DFT results

Task: estimate the GGA-PBEsol result for CdPb2SnS4 (space group C2/m, no. 12).
Answer: conduction-band effective mass 0.23 m_0

Q: What does r2SCAN meta-GGA give for A15 Cr3Ge (ε_biax = -1.5% in the (111) plane)?
A: The strain energy per atom is 8.266 meV per atom and the average of the two in-plane principal stresses (tension taken as positive) is -7.615 GPa.

Q: What does GGA-PBEsol give for NaCa2Ga4 (space group Immm)?
A: The calculated electronic band gap is 0.0 eV.

Q: What does DFT-LDA give for CsNaZn3O4 (space group Cm, no. 8) (remark: doubtful: it includes the strain energy of another functional's geometry)?
A: The formation energy per atom is -1.8 eV atom⁻¹.

Task: estimate the HSE06 hybrid DFT result for W6Cu7 (space group R-3m, no. 166) (uniaxial strain ∥ [1-100]: +1%).
Answer: calculated electronic band gap 0.0 eV

Task: estimate the DFT-LDA result for CoAuPd4Sn6 (space group P-3m1, no. 164).
Answer: density of electronic states g(E) within roughly 0.4 eV on either side of the Fermi level 0.493 states/eV per atom

Q: What does GGA-PBEsol give for Pd5GeP (space group P4/mmm)?
A: The wavenumber of the lowest-lying optical phonon at the Brillouin zone centre (negative if imaginary) is 80.62 1/cm.

Q: What does r2SCAN meta-GGA give for MnPd4Pt (space group C2/m, no. 12) (ε_biax = +2% in the (001) plane)?
A: The density of electronic states g(E) within roughly 0.4 eV on either side of the Fermi level is 0.983 states/eV per atom and the largest on-site spin moment is 4.161 Bohr magnetons.

Q: What does HSE06 hybrid DFT give for ZnS (space group P3m1)?
A: The calculated electronic band gap is 3.4 eV.
Experimentally, ZnS (sphalerite, F-43m) has a band gap of 3.6 eV.

Task: estimate the GGA-PBEsol result for Y4AuZn (space group P4/mmm, no. 123) (ε_biax = +2.4% in the (001) plane).
Answer: average volume per atom 26 Å³/atom

Task: estimate the HSE06 hybrid DFT result for CsBrF2 (space group R-3m).
Answer: calculated electronic band gap 4.9 eV

Task: estimate the PET-OMat-S (machine-learned potential) result for AgAuCu3In (space group P3m1, no. 156).
Answer: bulk elastic modulus 112 GPa

Task: estimate the EAM (force field) result for PtCo2PdNi4 (space group P-4m2).
Answer: single-crystal elastic constant C44 92.29 GPa, polycrystalline Poisson's ratio ν (Hill average) 0.353, longitudinal sound velocity v_l (polycrystalline) 4.825 km s⁻¹, polycrystalline transverse sound velocity 2.302 km s⁻¹ and Debye temperature from elastic constants 338.1 K

Q: What does r2SCAN meta-GGA give for Ag2GeSSe2 (space group Cmc2_1, no. 36)?
A: The strong-absorption onset (α = 10 μm⁻¹) is 1.551 eV, the spectral reflectance at 589 nm is 26.43 %, the refractive index n (λ = 589 nm) is 2.977, the k at 589 nm is 0.608, the refractive index n (λ = 193 nm) is 2.039 and the k at 193 nm is 1.555.

Task: estimate the HSE06 hybrid DFT result for Sc2VAsO8 (space group Amm2, no. 38) ((001) biaxial strain, ε_∥ = +2.25%, ε_⊥ = 0).
Answer: mean nearest-neighbour distance 1.751 angstrom, d_min(O–first shell) 1.649 angstrom and d_max from O to its first coordination shell 1.776 angstrom

Q: What does GGA-PBEsol give for cubic barium zirconate (space group Pm-3m, no. 221) ((110) biaxial strain, ε_∥ = -3%, ε_⊥ = 0)?
A: The low-frequency dielectric constant is 74.
Experimentally, unstrained BaZrO3 (cubic perovskite, Pm-3m) has a static permittivity of 40 (ceramic, 10 K, dielectric spectroscopy).

Task: estimate the HSE06+D3 result for C28H18P6 (space group P-1, no. 2).
Answer: calculated electronic band gap 1.9 eV

Q: What does HSE06 hybrid DFT give for La3Mg4Sc (space group P4/mmm, no. 123)?
A: The calculated electronic band gap is 0.0 eV.

Task: estimate the rigid-ion Morse (force field) result for Ba2Al2O5 (space group P4/mmm, no. 123) (pressurized to 5 GPa).
Answer: average volume per atom 13 Å³/atom

Q: What does r2SCAN+rVV10 give for HfSnPt3Se10 (space group P3m1, no. 156)?
A: The average volume per atom is 23 Å³/atom.

Task: estimate the DFT-LDA result for HfTe (space group P4/nmm, no. 129) (ε_biax = +2.4% in the (001) plane).
Answer: density of electronic states g(E) within roughly 0.2 eV on either side of the Fermi level 0.478 states/eV per atom, avg. Fermi velocity v_F 3.080 10⁵ m/s, strain energy per atom 16.36 meV per atom and average of the two in-plane principal stresses (tension taken as positive) 4.710 GPa

Q: What does PET-OMAD-S (machine-learned potential) give for V6C3P (space group R3, no. 146)?
A: The average volume per atom is 11 Å³/atom.

Task: estimate the WC result for NiVO4 (space group P2/c, no. 13).
Answer: net spin moment 0.2 Bohr magnetons per atom

Q: What does DFT-LDA give for iron palladium (space group R-3m, no. 166)?
A: The net spin moment is 1.5 Bohr magnetons per atom.
Experiment gives Fe0.5Pd0.5 (alloy, Fm-3m) a saturation moment per atom of 1.604 μB.